Si$_{2}$CN$_{4}$ in Aea2, +1.2% biaxial strain in the (001) plane
functional: DFT (PBEsol)
calculated band gap: 4.27 eV

Hg$_{6}$SeS$_{2}$Te$_{3}$ in P31m
functional: HSEsol
calculated band gap: 0.00 eV

tin monotelluride in P6$_{3}$/mmc, started as wurtzite
functional: hybrid DFT (HSE06)
calculated band gap: 0.76 eV
measured: SnTe (Fm-3m): band gap 0.18 eV

germanium carbide in P3m1
functional: PBEsol+D3(BJ)
calculated band gap: 1.98 eV

scandium niobate in P-4m2, on the lattice of YNbO4
functional: PBE0
calculated band gap: 3.99 eV
measured: unstrained ScNbO4 (monoclinic wolframite-type, P2/c): band gap 4.8 eV (powder, UV-vis diffuse reflectance)

La$_{2}$S$_{2}$Te in I4/mmm, at 6 GPa
functional: GW (G₀W₀@PBE)
calculated band gap: 1.40 eV

TaNb$_{2}$VC$_{2}$ in Cm, +3.6% uniaxial strain along [100]
functional: DFT (PBE)
calculated band gap: 0.00 eV

3R-molybdenum(IV) sulfide in R3m, at 4 GPa
functional: HSE06@PBE
calculated band gap: 0.97 eV

beta-silicon nitride in P6$_{3}$/m
functional: HSE06@PBE
calculated band gap: 5.72 eV
measured: Si3N4 (amorphous): band gap 5.0 eV (approximate value)

Sn4SSeTe2 in Pm, No. 6
functional: hybrid DFT (HSE06)
calculated band gap: 1.01 eV

Al2GaInP4 in Cm, No. 8
functional: DFT (PBE)
calculated band gap: 1.50 eV

SbOBr, sheet, on the lattice of VOBr
functional: DFT (PBEsol)
calculated band gap: 1.07 eV

Sn3SiO8 in R-3, +0.8% biaxial strain in the (0001) plane
functional: HSE06@PBE
calculated band gap: 2.81 eV

Mg$_{4}$WSiO$_{8}$ in P3m1, on the lattice of Mg4GeSiO8
functional: DFT (r2SCAN)
calculated band gap: 0.00 eV

MgZnO$_{2}$ in R-3m, -1.5% biaxial strain in the (0001) plane
functional: PBE+D3(BJ)
calculated band gap: 2.72 eV
measured: MgZnO2 (alloy, P63mc): band gap 4.5 eV (film)

MoFeCo2P2 in P-62m, +3% uniaxial strain along [0001], other dimensions held
functional: DFT (PBE)
calculated band gap: 0.00 eV

LaYSc$_{2}$O$_{6}$ in P4/mmm
functional: DFT (LDA)
calculated band gap: 2.44 eV

GaHfTaO6 in P42nm, at 7.5 GPa
functional: HSE06@PBE
calculated band gap: 4.39 eV

TiAl$_{2}$ in Cmmm, +2.4% uniaxial strain along [100]
functional: optB88-vdW
calculated band gap: 0.00 eV

Hf2TaTiO8 in P-4m2
functional: DFT (PBE)
calculated band gap: 0.00 eV

La$_{2}$Mn$_{2}$O$_{3}$Se$_{2}$ in I4/mmm, no spin
functional: HSEsol
calculated band gap: 0.00 eV
measured: La2Mn2O3Se2 (I4/mmm): optical gap 1.38 eV (powder, absorption onset)

rhombohedral potassium niobium oxide
functional: HSE06@PBE
calculated band gap: 4.27 eV

GaAl$_{3}$P$_{2}$Sb$_{2}$ in P-4m2, +3% biaxial strain in the (001) plane, other dimensions held
functional: PBE0
calculated band gap: 2.02 eV

MgTi$_{11}$Si$_{8}$ in P4/m, +0.8% biaxial strain in the (001) plane
functional: DFT (PBE)
calculated band gap: 0.00 eV

SnGeSi2O8 in Pm, at 7.5 GPa
functional: GW (G₀W₀@PBE)
calculated band gap: 4.53 eV

cubic perovskite BZO
functional: GW (G₀W₀@LDA)
calculated band gap: 4.73 eV
measured: band gap 5.3 eV (cubic perovskite)

NaLiTe2 in P63/mmc, at 1.5 GPa
functional: hybrid DFT (HSE06)
calculated band gap: 0.52 eV

boron nitride in P-6m2
functional: HSE03
calculated band gap: 0.00 eV
measured: BN (phase not stated): band gap 5.8 eV (298 K)

LaYAl$_{2}$O$_{6}$ in I-42m, -2% biaxial strain in the (001) plane
functional: optB86b-vdW
calculated band gap: 3.50 eV

ScGa$_{2}$AlO$_{6}$ in R3, +1.2% shear strain between [11-20] and [1-100]
functional: revPBE
calculated band gap: 3.85 eV

PdHgPb$_{4}$ in I422, -2% uniaxial strain along [001]
functional: WC
calculated band gap: 0.00 eV

H$_{2}$Mg$_{2}$SiO$_{5}$ in Imm2, -1% biaxial strain in the (001) plane
functional: HSE06@PBE
calculated band gap: 6.20 eV